First-principles data

We ran PET-OMat-S (machine-learned potential) on tetragonal PdPt₅Cu₂ [I4/mmm] and found that its average volume per atom is 14.6 A^3/atom.
We ran PET-OMat-S (machine-learned potential) on NaBe4P3 [R-3m] and found that its average volume per atom is 14.4 A^3/atom.
When trigonal Ru₃Al₂Sn [P3̄m1] is calculated with HSE06, the average volume per atom is 14.2 A^3/atom.
We ran HSE06 on SrCaAuSb [F-43m] (-0.75% uniaxial strain along [100]) and found that its average volume per atom is 28.6 A^3/atom.
We ran r2SCAN on ZnZrIrNi [F-43m] and found that its average volume per atom is 15.0 A^3/atom.
When monoclinic TaNbAsN [Pc] is calculated with HSE06, the average volume per atom is 16.2 A^3/atom.
When tetragonal Al₂AsSb [P4̄m2] is calculated with r2SCAN, the average volume per atom is 26.1 A^3/atom.
We ran r2SCAN on cubic Sr₄Ag [Pm3̄m] and found that its average volume per atom is 49.7 A^3/atom.
When orthorhombic Li₂SnS₃ [Imm2] is calculated with r2SCAN, the average volume per atom is 22.0 A^3/atom. As measured, Li2SnS3 (C2/c) has a volume of 18.06 Å³/atom (296 K, diffraction).
When SnZrSSe3 [P3m1] is calculated with BEEF-vdW, the average volume per atom is 27.7 A^3/atom.
We ran PBEsol on orthorhombic LaGe₅ [Immm] (+1.5% biaxial strain in the (100) plane) and found that its average volume per atom is 20.9 A^3/atom.
When rhombohedral CuInSn₂O₆ [R3] is calculated with PBEsol, the average volume per atom is 12.4 A^3/atom.
We ran PET-OMat-S (machine-learned potential) on monoclinic Cd₄MgBeSe₅Te [Cm] and found that its average volume per atom is 28.1 A^3/atom.
We ran LDA on trigonal HfTi₂C₂N [P3m1] and found that its average volume per atom is 10.3 A^3/atom.
We ran r2SCAN0 on α-Zn2V2O7 [C2/c] (-0.5% uniaxial strain along [001]) and found that its average volume per atom is 13.0 A^3/atom. When unstrained Zn2V2O7 (C2/m) is measured, the volume is 12.71 Å³/atom (diffraction).
We ran PBEsol on tetragonal ScHfAg₄ [P4/mmm] and found that its average volume per atom is 18.0 A^3/atom.
We ran PBEsol on rhombohedral Zr₂Pt₂GeSi [R3m] and found that its average volume per atom is 18.9 A^3/atom.
When Zr4In3 [P6/mmm] is calculated with HSE03, the average volume per atom is 22.1 A^3/atom.
When monoclinic W₃CuAl₂ [P2/m] is calculated with PBEsol, the average volume per atom is 14.6 A^3/atom.
We ran MACE-MPA-0+D3(BJ) (machine-learned potential) on hexagonal GaBNAs [P6̄m2] (remark: doubtful: it relaxed to a cell whose proportions differ from the given one's by over 8%) and found that its average volume per atom is 15.1 A^3/atom.
We ran HSE06+D3(BJ) on Sn2Se3Te [P3m1] and found that its average volume per atom is 25.9 A^3/atom.
When tetragonal YScIn₂N₄ [P4mm] (+1% biaxial strain in the (001) plane) is calculated with SevenNet-l3i5+D3(BJ) (machine-learned potential), the average volume per atom is 13.1 A^3/atom.
We ran optPBE-vdW on orthorhombic RhCu [Amm2] and found that its average volume per atom is 13.4 A^3/atom.
When trigonal SiP [P3̄m1] is calculated with rev-vdW-DF2, the average volume per atom is 20.5 A^3/atom. In the lab, SiP (Cmc21) shows a volume of 20.64 Å³/atom (293 K, diffraction).
When anti-CdI2-type Ti₂O is calculated with MACE-MPA-0 (machine-learned potential), the average volume per atom is 12.2 A^3/atom.
When trigonal LiInTe₂ [P3̄m1] (at 2 GPa) is calculated with PBEsol, the average volume per atom is 24.9 A^3/atom.
When tetragonal V₅Fe [P4/mmm] is calculated with HSE12s, the average volume per atom is 12.4 A^3/atom.
When tetragonal Sn₄S₅ [I4/m] (+2.4% biaxial strain in the (110) plane) is calculated with HSE06 (remark: doubtful: the cells may differ in a second way, such as a distortion that only some of them made, so their differences needn't come from the stated change), the average volume per atom is 25.4 A^3/atom.
When rhombohedral Mg₂SSe [R3̄m] (at 2.5 GPa) is calculated with PBEsol, the average volume per atom is 18.2 A^3/atom.
When tetragonal Pd₃FeZn₂ [P4/mmm] is calculated with MS-B86bl, the average volume per atom is 13.9 A^3/atom.
We ran r2SCAN on trigonal Sn₆STe₅ [P3̄m1] and found that its average volume per atom is 30.9 A^3/atom.
We ran SevenNet-0 (machine-learned potential) on Sr3CaGa2 [P4/mmm] and found that its average volume per atom is 35.4 A^3/atom.